Calculated properties

formula, symmetry, system, functional, remark, result, measured
CsTa8Si2Te8, C222, -, r²SCAN, -, D_calc 8.11 g/cc; energy of cohesion 5.51 eV/atom; N(EF) 0.131 per eV per atom, -
Rb₂Sr₂Nb₃O₁₀ (rubidium strontium niobium oxide), I4/mmm, -, "RPA on RPBE's orbitals, for r2SCAN+rVV10's lowest face", -, surface energy in the random phase approximation 0.20 J/m2, -
LiVO₃·H₂O, P1, -, r2SCAN+rVV10, -, D_calc 2.71 g/cc; E_compound − E_competing phases 27 meV atom⁻¹; energy of cohesion 4.80 eV/atom, -
Pd₂VO₆ (palladium vanadium oxide), P4₂/mnm, -, r²SCAN, -, V/N 10.3 Å^3/atom, -
Mg6SnSe8, Fm-3m, -, r2SCAN+rVV10, -, formation energy -1.26 eV/atom, -
NaLi2Al3Sb2Te2Br2, P-4m2, -, HSE06, -, computed minimum direct band gap 2.17 eV, -
Mg6Sn10IrSbO30, Cm, -, HSE06, -, formation energy -1.84 eV/atom, -
NiGaSn intermetallic, R3̄m, -, PBEsol, -, net spin moment 0.00 Bohr magnetons per atom, -
BaCu₂TiS₄ (barium copper titanium sulfide), Ama2, -, r2SCAN+rVV10, -, shear modulus of elasticity 21 GPa; modulus of elasticity in tension 54 GPa, -
Sr₃HfTiGeO₉(101̄0) surface, P3m1, -, r²SCAN, -, surface energy σ 1.12 J/m2, -
K₂PbSnBr₂Cl₄(014) surface, P2₁/c, -, r2SCAN+rVV10, -, surface energy σ 0.25 J/m2, -
Cu(NO₃)₂ (copper dinitrate), P2₁/c, -, r2SCAN+U+rVV10, -, shear modulus of elasticity 8 GPa; modulus of elasticity in tension 21 GPa, -
Th₂O₂S(101) surface, I4/mmm, -, r²SCAN, -, surface energy σ 0.73 J/m2, -
Ti₂BeAl intermetallic, P4/mmm, (110) facet, r²SCAN, -, surface energy σ 1.89 J/m2, -
AlSb (aluminium antimonide), P6₃mc, -, HSE06, -, computed electronic band gap 1.73 eV, AlSb (F-43m): band gap = 1.58 eV (indirect)
Pd7Te, Fm-3m, (111) surface, r²SCAN, -, non-dissociative H₂S adsorption energy with the r2SCAN functional -0.79 eV, -
Mg₄Rh₆GaP₆ (magnesium rhodium gallium phosphide), Im3̄m, -, PBEsol, -, bulk elastic modulus 132 GPa, -
Co₂Ni₂Ge (cobalt nickel germanide), R3̄m, -, r²SCAN, -, computed electronic band gap 0.00 eV, -
LiCuSnS₃ (lithium copper tin sulfide), Cc, (001) facet, r²SCAN, may be polar, surface energy σ 0.53 J/m2, -
Ba₃(O₂)₄, C2/m, -, r²SCAN, -, E_compound − E_competing phases 44 meV atom⁻¹, -
SnSe₂ (stannic selenide), C2/m, (201̄) facet, r2SCAN+rVV10, -, IP 5.72 eV, -
Rb₃BaGd₂Lu₂O₇N, Cm, -, r2SCAN+rVV10, -, maximum atomic magnetic moment μ_max 6.85 Bohr magnetons; saturation magnetization 0.00 T; energy change from FM to the most stable non-FM ordering -2 meV per magnetic atom, -
HfTa₂Ir₂CuInSn₂(051) surface, Imm2, -, r²SCAN, may be polar, surface energy σ 2.04 J/m2, -
W₃SbSe₅, Pm, -, r2SCAN+rVV10, -, computed electronic band gap 0.00 eV, -
LaSc₃Ge₂ (lanthanum scandium germanide), P4/nmm, -, r²SCAN, -, shear modulus of elasticity 47 GPa; modulus of elasticity in tension 114 GPa, -
MgSe, Cmcm, -, "r2SCAN+U, scaled to measurement", -, Mn²⁺ emission energy (r2SCAN+U) 1.74 eV, -
Ni₃In₂Si₃O₁₂, Pnma, -, r²SCAN, -, shear modulus of elasticity 63 GPa; modulus of elasticity in tension 162 GPa, -
Cu₂CdSiSe₂S₂, C2, -, r2SCAN+rVV10, -, D_calc 4.98 g/cc; E_compound − E_competing phases 12 meV atom⁻¹; energy of cohesion 3.79 eV/atom, -
Ga₂AlSe₂S₂, R3̄m, -, HSE06, -, computed minimum direct band gap 2.55 eV, -
KLa2AuTe6, P4/nmm, -, r²SCAN, -, V/N 31.8 Å^3/atom, -
RbKPdTeO₅, Pmmn, -, r²SCAN, -, D_calc 5.35 g/cc; E_compound − E_competing phases 5 meV atom⁻¹; energy of cohesion 3.79 eV/atom, -
ordered Sr₀.₅Ca₀.₅CO₃, Pmc2₁, -, an estimate of Ce³⁺'s light (PBEsol ΔSCF and a learned potential's force constants), -, estimated Stokes shift of the Ce³⁺ emission 0.19 eV; estimated PL linewidth of each Ce(III) doublet component at T = 300 K 180 meV, -